Calculated properties

Formula & Space group & System & Functional & Remark & Result & measured \\
\hline
CrFeCoSi & F-43m & - & DFT-PBE & doubtful & net moment 0.68 μB per atom & CrFeCoSi (alloy, Fm-3m): saturation moment per atom 0.705 μB (saturation magnetization) \\
LiPN2 & I-42d & (110) surface, 6.4 Å film & HSE06@PBE & - & calculated band gap 4.47 eV & - \\
Y4Sc2In2SN7 & Imm2 & far pair & DFT-PBEsol & doubtful & interaction energy of the pair (negative for attraction) 0.166 eV & - \\
In6Al & - & (100)-cut slab, ~12 Å thick, outermost In replaced by Sn & DFT-r2SCAN & - & work function 4.09 eV & - \\
(0001) ilmenite LiNbO3 surface & - & 18.9 Å slab & DFT-PBEsol & - & electron affinity 2.76 eV & LiNbO3 (R3c): electron affinity 1.5 eV \\
In2BrI & Amm2 & (010) surface, 4.6 Å film & DFT (LDA) & - & surface energy 0.20 J/m² & - \\
HfScZr2Cu4Si8 & I4mm, tetragonal & - & DFT-PBEsol & - & volume 15.1 Å³ per atom & - \\
W3Mn & R-3m & - & MACE-MPA-0 (machine-learned potential) & - & bulk modulus 277 GPa & - \\
Pb4S3Te & C2/m & (100) surface, 7.1 Å film & DFT-PBE & - & electron affinity 4.78 eV & - \\
Si6CGe5 & Cm, monoclinic & Ga_Si (site 3 of 6), 1/18 substitution & DFT (LDA) & - & lattice constant a 10.54 Å; lattice constant b 3.704 Å; lattice constant c 12.34 Å; mean distance from the doped site to its 4 nearest neighbours 2.370 Å; change in volume per atom 0.143 % & - \\
WMoN2 & P6_3/mmc, hexagonal & V_W^{0}, +0.75% biaxial epitaxial strain on (0001) (ordered-phase indexing), 32-atom simulation cell & AM05 & - & density of states within about 0.4 eV of the Fermi level 0.394 states/eV per atom & - \\
KTaO3 & Pm-3m, cubic & V_Ta^{0}, supercell size: 35 atoms, reference: pure elements & DFT-PBE & - & defect formation energy 17.78 eV & - \\